Computed values

As2GaIn (P3m1), +1.5% biaxial strain parallel to (11-20) by PET-MAD-S 1.6 (machine-learned potential) => cell volume per atom 26 Å³/atom
zinc-blende InSb (F-43m), +1% uniaxial strain along [001] by PET-OMat-S (machine-learned potential) => cell volume per atom 37 Å³/atom [experimental value: unstrained InSb (F-43m): volume 33.98 Å³/atom (diffraction)]
Co2Ir (P3m1), [1-100] axis strained uniaxially by +0.5% by MACE-MPA-0 (machine-learned potential) => cell volume per atom 12 Å³/atom
CdMgTe2 (I-42d) by DFT-PBEsol => cell volume per atom 34 Å³/atom
barium copper sulfur fluoride (P4/nmm) by DFT-PBEsol => cell volume per atom 18 Å³/atom
As2In3P (C2), C2-ordered, unlike-pair fraction 50% by GFN1-xTB (tight binding) => cell volume per atom 28 Å³/atom
HfO8TiW2 (P2/m), +1.2% biaxial strain parallel to (001) by PET-OMat-S (machine-learned potential) (remark: doubtful: it relaxed to a cell whose proportions differ from the given one's by over 8%) => cell volume per atom 12 Å³/atom
Mg3Au (P63/mmc) by optB88-vdW => cell volume per atom 21 Å³/atom [experimental value: volume 19.72 Å³/atom (diffraction)]
GeHfO3 (Pm-3m) by DFT-PBE => cell volume per atom 14 Å³/atom
AlNi2Sb (P4mm), -3% biaxial strain parallel to (100) by DFT-PBE => cell volume per atom 15 Å³/atom
Ge4S3Sn4Te9 (P1), [100] axis strained uniaxially by -1.5% by rVV10 => cell volume per atom 32 Å³/atom
manganese (Im-3m) by DFT-PBEsol => cell volume per atom 10 Å³/atom [experimental value: Mn (I-43m): volume 12.20 Å³/atom (diffraction)]
Co8InO13 (R-3) by PBE+U => cell volume per atom 11 Å³/atom
HfO6PbSr2 (Amm2) by DFT-PBEsol => cell volume per atom 15 Å³/atom
CaPd2Ge2 (I4/mmm) by DFT-r2SCAN => cell volume per atom 19 Å³/atom
Yb2SO (P4/mmm), -2% biaxial strain in the (001) plane by DFT-PBE (remark: doubtful) => cell volume per atom 17 Å³/atom
AlGaN2 (P4/mmm), [110] axis strained uniaxially by +0.5% by PBE+D3 => cell volume per atom 9 Å³/atom
Al2GaO6Sc (R3), -2.25% biaxial strain parallel to (0001) by DFT-PBEsol => cell volume per atom 9 Å³/atom
Cu2NiO3 (P42/mmc), [110] axis strained uniaxially by +2.4% by DFT (LDA) => cell volume per atom 10 Å³/atom
Ca3Ga (Fm-3m), 2 GPa by MACE-MPA-0 (machine-learned potential) => cell volume per atom 28 Å³/atom
Cd2MgS5Zn2 (R3m), 4 GPa by DFT-PBE => cell volume per atom 22 Å³/atom
rock salt hafnium carbide, -0.8% biaxial strain parallel to (001) by PET-OMat-S (machine-learned potential) => cell volume per atom 12 Å³/atom
HfNiSi (F-43m) by SevenNet-0 (machine-learned potential) => cell volume per atom 16 Å³/atom
C15b Cu4MgSn by DFT-PBE => cell volume per atom 15 Å³/atom
MoNTi (I-4m2), [001] axis strained uniaxially by +1% by DFT (LDA) => cell volume per atom 11 Å³/atom
NaO10Sr2Ta3 (P4/mmm) by DFT-r2SCAN => cell volume per atom 14 Å³/atom
Ba2FeO6Sn (P4/mmm) by DFT-PBEsol => cell volume per atom 13 Å³/atom
ZrSi3O8 (Cmmm) by DFT-PBEsol => cell volume per atom 9 Å³/atom
NbSi4Zr (Amm2) by DFT-PBEsol => cell volume per atom 15 Å³/atom
Cl6Rb2W (Fm-3m), 2 GPa by MACE-MPA-0 (machine-learned potential) => cell volume per atom 27 Å³/atom [experimental value: Cl6Rb2W (Fm-3m) at ambient pressure: volume 27.42 Å³/atom (293 K, diffraction)]
C2GeSi2Sn (Imm2) by DFT-PBEsol => cell volume per atom 15 Å³/atom
Co3Ir (Pmm2) by SevenNet-0 (machine-learned potential) => cell volume per atom 12 Å³/atom